First-principles data

Compound	Space group	Case	Functional	Cell volume per atom [Å^3/atom]	measured
CdPb2S2Se	P-3m1, No. 164	external pressure of 3 GPa	PET-OMat-S (machine-learned potential)	24.5	-
NbTa2AsP2	Amm2, No. 38	-	HSE06	16.2	-
K3NaN4F2	Cm	-	r2SCAN	16.8	-
In2C3N6	C2/m, No. 12	-	rVV10	12.0	-
TiOsIrIn	F-43m	-	r2SCAN	15.7	-
In3PtRh2Mg3	P-62m, No. 189	-	PET-OMat-S (machine-learned potential)	18.3	-
PtTl2F6	Fm-3m, No. 225	-	PET-MAD-S 1.6 (machine-learned potential)	17.7	-
Ge4AsP3	I4mm, No. 107	-	MACE-MPA-0 (machine-learned potential)	19.4	-
Pb5SrSi2Cl4	C2/m, No. 12	-	PET-MAD-S 1.6 (machine-learned potential)	31.2	-
LiO8	C2	-2.4% biaxial strain in the (001) plane	PET-OMAD-S (machine-learned potential)	10.3	-
CO2	R-3c, No. 167	external pressure of 2 GPa	optB88-vdW	12.2	CO2 (Pa-3) at ambient pressure: volume 14.82 Å³/atom (150 K, diffraction)
LiAu3Y4	P4/mmm, No. 123	-	vdW-DF3-opt1	23.0	-
Fe2TiSi	Fm-3m, No. 225	-	PET-OMat-S (machine-learned potential)	11.5	-
LuLa3S4	Cmmm, No. 65	-	r²SCAN+SOC	23.9	-
Bi2Ni	C2/m, No. 12	external pressure of 1.5 GPa	r²SCAN+rVV10	22.8	-
ZrHf3H8	I4/mmm, No. 139	-	r2SCAN	8.7	-